r2SCAN+rVV10 predicts that C₂₀H₁₂FeN₈Pd (space group P1̄) has a volume of 10.8 Å³ per atom. In experiments on it, the volume is 11.15 Å³/atom (200 K, diffraction).
r2SCAN+rVV10 gives AmI₅ (space group Cm) a volume of 43.0 Å³ per atom.
r²SCAN predicts that Cs2RbNpO5 (space group Immm) has a volume of 21.6 Å³ per atom.
r²SCAN gives Pd₃Pt₄In (space group I4/mmm) a volume of 15.6 Å³ per atom.